[HSE06+D3(BJ)] beta-GaS, In incorporated on the S sublattice, 1 in 16: calculated maximum bandgap in the neighbourhood of the Fermi energy = 0.441 eV, calculated energy gap between occupied and unoccupied states = 0.000 eV [expt.: undoped GaS (P63/mmc): band gap = 2.5 eV]
[rVV10] rhombohedral As2Te3: calculated maximum bandgap in the neighbourhood of the Fermi energy = 0.220 eV, calculated energy gap between occupied and unoccupied states = 0.220 eV [expt.: As2Te3 (monoclinic, C2/m): band gap = 1.0 eV (0 K)]
[PBE0] Hg2Zn5S4Se3 (space group Cm), neutral Hg-on-S antisite defect (site 1 of 4), 42-atom cell (remark: doubtful): calculated maximum bandgap in the neighbourhood of the Fermi energy = 0.727 eV, calculated energy gap between occupied and unoccupied states = 0.727 eV
[DFT (PBEsol)] Ga4Al2AsSb5 (space group P1), neutral Ga monovacancy (site 2 of 4), 36-atom cell: calculated maximum bandgap in the neighbourhood of the Fermi energy = 0.317 eV, calculated energy gap between occupied and unoccupied states = 0.000 eV
[PBEsol0] LiMnO2 (space group Fddd): calculated maximum bandgap in the neighbourhood of the Fermi energy = 4.221 eV, calculated energy gap between occupied and unoccupied states = 4.221 eV, maximum atom-resolved spin moment = 3.446 μ_B [expt.: LiMnO2 (Pmmn): ordered moment = 3.69 μB (for Mn, 11 K, neutron powder diffraction)]
[r2SCAN0] KCN6O2 (space group P-1), B substituting for C, 1 in 4 (remark: doubtful): calculated maximum bandgap in the neighbourhood of the Fermi energy = 2.622 eV
[HSE06 hybrid DFT] Zn3S2Te (space group R3m): calculated maximum bandgap in the neighbourhood of the Fermi energy = 1.324 eV, calculated energy gap between occupied and unoccupied states = 1.324 eV
[DD-PBE0] BaSrAl4O8 (space group P-31m), neutral O monovacancy (4-fold site), 42-atom cell: calculated maximum bandgap in the neighbourhood of the Fermi energy = 5.556 eV, calculated energy gap between occupied and unoccupied states = 5.556 eV
[BLYP] Bi2Se3O10 (space group C2/c): calculated maximum bandgap in the neighbourhood of the Fermi energy = 3.746 eV, calculated energy gap between occupied and unoccupied states = 3.746 eV
[HISS] Ga8NP7 (space group R3), neutral P-on-Ga antisite defect (site 1 of 4), 32-atom cell: calculated maximum bandgap in the neighbourhood of the Fermi energy = 1.087 eV, calculated energy gap between occupied and unoccupied states = 1.087 eV
[B1WC] BaTl2S2 (space group R-3m), Zn incorporated on the Tl sublattice, 1 in 14: calculated maximum bandgap in the neighbourhood of the Fermi energy = 0.865 eV, calculated energy gap between occupied and unoccupied states = 0.852 eV, total spin moment m_s of the cell = 1 μ_B, maximum atom-resolved spin moment = 0.087 μ_B
[GW (G₀W₀@r2SCAN)] Cu3Nb2O8 (space group P-1), Ga incorporated on the Nb sublattice, 1 in 4 (remark: not the ground state): calculated maximum bandgap in the neighbourhood of the Fermi energy = 1.926 eV, calculated energy gap between occupied and unoccupied states = 1.926 eV [expt.: Cu3Nb2O8 (P-1): band gap = 2.5 eV (film, 145 nm, 295 K, UV-vis absorption edge)]
[r2SCAN meta-GGA] CdZn5S3Se3 (space group R3), neutral Se monovacancy, 24-atom cell: calculated maximum bandgap in the neighbourhood of the Fermi energy = 1.871 eV, calculated energy gap between occupied and unoccupied states = 1.871 eV
[PBEsol0] SnSi4 (space group Imm2) (remark: doubtful): calculated maximum bandgap in the neighbourhood of the Fermi energy = 1.065 eV, calculated energy gap between occupied and unoccupied states = 1.065 eV
[MS2] Ge7Si5 (space group Pm), neutral Ge-on-Si antisite (site 1 of 5), 24-atom cell: calculated maximum bandgap in the neighbourhood of the Fermi energy = 0.813 eV, calculated energy gap between occupied and unoccupied states = 0.813 eV
[TASK] CdZn7SeTe7 (space group Pm), neutral Zn-on-Te antisite defect (site 6 of 7), 32-atom cell: calculated maximum bandgap in the neighbourhood of the Fermi energy = 0.351 eV, calculated energy gap between occupied and unoccupied states = 0.351 eV
[HSE12] LuGe2TaO8 (space group I-4), neutral Ge monovacancy (site 2 of 2), 24-atom cell: calculated maximum bandgap in the neighbourhood of the Fermi energy = 3.085 eV, calculated energy gap between occupied and unoccupied states = 3.085 eV, total spin moment m_s of the cell = 4 μ_B, maximum atom-resolved spin moment = 0.833 μ_B
[r2SCAN meta-GGA] KNaCdSnS4 (space group I-4), Ga incorporated on the Cd sublattice, 1 in 4: calculated maximum bandgap in the neighbourhood of the Fermi energy = 2.337 eV, calculated energy gap between occupied and unoccupied states = 0.000 eV
[DD-RSH-CAM] LaNbO4 (space group I41/a): calculated maximum bandgap in the neighbourhood of the Fermi energy = 7.114 eV, calculated energy gap between occupied and unoccupied states = 7.114 eV [expt.: LaNbO4 (C2/c): optical gap = 4.35 eV (from a fit that allows for excitons, at an unstated temperature, by diffuse reflectance, on a powder)]
[r2SCAN meta-GGA] Cd2Zn2S3Se (space group R3m): calculated maximum bandgap in the neighbourhood of the Fermi energy = 1.624 eV, calculated energy gap between occupied and unoccupied states = 1.624 eV
[HSE06 hybrid DFT] In2AlAs3 (space group P21): calculated maximum bandgap in the neighbourhood of the Fermi energy = 1.212 eV, calculated energy gap between occupied and unoccupied states = 1.212 eV
[HSE06+D3(BJ)] Sb2AsS2 (space group C2/m), Bi incorporated on the As sublattice, 1 in 6: calculated maximum bandgap in the neighbourhood of the Fermi energy = 0.371 eV, calculated energy gap between occupied and unoccupied states = 0.371 eV
[HSEsol] cubic double perovskite Sr2AlTaO6: calculated maximum bandgap in the neighbourhood of the Fermi energy = 5.224 eV, calculated energy gap between occupied and unoccupied states = 5.224 eV
[HISS] BaH2Ni3V2O10 (space group R-3m), Fe incorporated on the Ni sublattice, 1 in 6 (remark: not the ground state): calculated maximum bandgap in the neighbourhood of the Fermi energy = 3.592 eV, calculated energy gap between occupied and unoccupied states = 3.592 eV, total spin moment m_s of the cell = 14 μ_B, maximum atom-resolved spin moment = 3.514 μ_B